Calculated properties

- AuI<sub>4</sub>In (I-4, no. 82): DFT (PBEsol) elastic constant C13 7.18 GPa, elastic constant C33 16.00 GPa, elastic constant C44 7.91 GPa, Poisson's ratio (Hill average) 0.236, longitudinal speed of sound in a polycrystal 1.619 km/s, transverse speed of sound in a polycrystal 0.952 km/s
- N<sub>6</sub>TiVZr<sub>4</sub> (P3m1, no. 156): r2SCAN meta-GGA volume 11.1 Å³ per atom
- BiCo<sub>4</sub>In<sub>4</sub>Sb<sub>3</sub> (P-43m, no. 215): MACE-MPA-0 (machine-learned potential) lowest optical phonon at the zone centre (negative if imaginary) 59.64 cm⁻¹
- Si<sub>4</sub>Ta<sub>2</sub>TiW (Pmm2, no. 25): PET-OMAD-S (machine-learned potential) (remark: without LO-TO splitting) highest zone-center phonon 422 cm⁻¹
- Ag<sub>2</sub>AlAu<sub>2</sub> (I4/mmm, no. 139), in the Pd<sub>2</sub>Ag<sub>2</sub>Al lattice: LDA (VWN) density of states within about 0.2 eV of the Fermi level 0.261 states/eV per atom
- Sc2MnNbO7 (Cm): HLE17 (remark: doubtful) electron effective mass 7.70 electron masses
- Ag2CdGeS4 (I-42m), +2% uniaxial strain along [100]: B3LYP calculated smallest direct gap 1.881 eV; vs experimental value: unstrained Ag2CdGeS4 (Pna21): band gap 2.32 eV (UV/vis/NIR diffuse reflectance)
- FH<sub>3</sub>K<sub>2</sub>Mg (Immm, no. 71), under biaxial strain of -1% in the (001) plane: HSE06+BSE binding energy of the lowest direct exciton 0.830 eV, energy of the lowest bright exciton 4.202 eV, refractive index at 589 nm with excitons 1.878
- Cd<sub>3</sub>S<sub>2</sub>Te (P3m1, no. 156): HSE06 hybrid DFT calculated band gap 0.76 eV
- MgGa2HfO6 (R3): HSE06 hybrid DFT calculated smallest direct gap 5.503 eV, hole mass (harmonic mean over directions) 2.163 m_e
- Al<sub>2</sub>Se<sub>3</sub> (dialuminum triselenide) (P3m1, no. 156): PBEsol on HSE06 bands with spin–orbit coupling electron mobility at 300 K (mean over directions) 124.2 cm²/(V s), electron mobility at 300 K (in the basal plane) 139.5 cm²/(V s), electron mobility at 300 K (along c) 93.51 cm²/(V s)
- Ag<sub>2</sub>Ba<sub>3</sub>CuO<sub>6</sub> (C2/m, no. 12): PBEsol+DMFT largest lasting moment of a d shell in the paramagnet 0.013 μB, largest instantaneous moment of a d shell 0.423 μB, mass enhancement of the quasiparticles 1.002